DFT results

compound	space group	case	method	remark	computed band gap [eV]	experimental value
AlB3N4	Imm2	-	PBE+D3(BJ)	-	2.26	-
orthorhombic NbPb$_{2}$ScO$_{6}$	Pmm2, No. 25	-4.5% equibiaxial strain in (010)	B3LYP	-	3.83	unstrained NbPb2ScO6 (alloy, Pm-3m): band gap 3.2 eV (optical absorption edge)
rock-salt PbTe	Fm-3m	-	HSEsol	-	1.01	band gap 0.3 eV (298 K)
GeBi$_{2}$STe$_{3}$	-	two-dimensional crystal, in-plane uniaxial ε = +4.5%, ⊥ shortest lattice translation, other dimensions kept constant	DFT (LDA)	doubtful: the gap is so narrow that the bands may be crossed or inverted	0.08	-
rhombohedral PtZnF$_{6}$	R$\bar{3}$, No. 148	-	HSEsol	-	4.07	-
tetragonal SnPbCu$_{2}$Se$_{4}$	I$\bar{4}$, No. 82	-	DFT-r2SCAN	doubtful: the gap is so narrow that the bands may be crossed or inverted	0.13	-
monoclinic PdPtTi$_{2}$Si$_{4}$	Pm, No. 6	[010] axis strained by +2%, remaining dimensions unchanged	DFT-PBE	-	0.00	-
Ge$_{2}$SSe	-	two-dimensional crystal, in-plane ε$_{xx}$ = ε$_{yy}$ = +1%	DFT-PBEsol	-	1.12	-
trigonal GeBi$_{2}$Sb$_{2}$Te$_{7}$	P$\bar{3}$m1, No. 164	+0.5% equibiaxial strain in (0001)	HSE06@PBE	doubtful: the step to a band edge, which was taken from another method's bands, may not hold here	0.42	-
rhombohedral BiSbSe$_{3}$	R3m, No. 160	at a pressure of 8 GPa	DFT-PBEsol	-	0.00	-
HfGeSi2O8	Imm2	-1% biaxial strain in the (001) plane	DFT-PBEsol	-	2.71	-
tetragonal Al$_{2}$GaInSb$_{4}$	P$\bar{4}$m2, No. 115	+1% strain applied along the [110] axis	HSE06@PBE	-	0.87	-
rock salt strontium monoxide	-	at a pressure of 6 GPa	HSE06@PBE	-	5.01	SrO (rocksalt, Fm-3m) at ambient pressure: band gap 6.1 eV (powder, O K-edge XES and XAS)
SrPbSbI	Pmm2	on the lattice of SrPbAsI	HSE06@PBE	-	0.73	-
Ga2PSb	P3m1	on the lattice of In2PSb	DFT-PBE	-	0.00	-
monoclinic NaKH$_{2}$O$_{2}$	Pm, No. 6	-	DFT-PBEsol	-	2.83	-